{"formula": "cubic perovskite SrFeO3", "sg": "Pm-3m", "case": "spins ferromagnetic", "xc": "PW91", "magnetic moment [μB per atom]": 0.69, "experimental value": "SrFeO3 (Pm-3m): saturation moment per atom = 0.7 μB (in a saturating field, 4 K, pulsed-field magnetization along [111])"}
{"formula": "Rb2KNiF6", "sg": "P-1", "xc": "PBE+U", "magnetic moment [μB per atom]": 0.30}
{"formula": "V2S2SeTe", "sg": "P3m1", "xc": "PBE+D3(BJ)", "magnetic moment [μB per atom]": 0.26}
{"formula": "CdMnSe2", "sg": "Pm", "case": "(100) biaxial strain, ε = +3%", "xc": "DFT (LDA)", "magnetic moment [μB per atom]": 0.00}
{"formula": "Sr2RuSnO6", "sg": "I4/m", "case": "P = 5 GPa", "xc": "DFT (PBE)", "magnetic moment [μB per atom]": 0.20}
{"formula": "WTaIr2Co4", "sg": "Amm2", "xc": "DFT (LDA)", "remark": "doubtful", "magnetic moment [μB per atom]": 0.00}
{"formula": "Na2TaVO6", "sg": "P4/mmm", "xc": "PBE+U", "magnetic moment [μB per atom]": 0.00}
{"formula": "Bi2CrFeO6", "sg": "R3", "xc": "DFT (PBEsol)", "remark": "not the ground state", "magnetic moment [μB per atom]": 0.74}
{"formula": "Co2SiGe", "sg": "P4/mmm", "case": "+2% strain applied along the [110] axis", "xc": "vdW-DF2", "magnetic moment [μB per atom]": 0.31}
{"formula": "ScMn6Sn6", "sg": "P6/mmm", "case": "AFM stacking of FM (10-11) layers", "xc": "optB86b-vdW", "magnetic moment [μB per atom]": 0.00}
{"formula": "Fe3Ga", "sg": "Fm-3m", "case": "in the unit cell of Fe3Si", "xc": "DFT (PBEsol)", "magnetic moment [μB per atom]": 1.39}
{"formula": "Cu4V3SbO8", "sg": "C2/m", "xc": "PBE+U", "magnetic moment [μB per atom]": 0.12}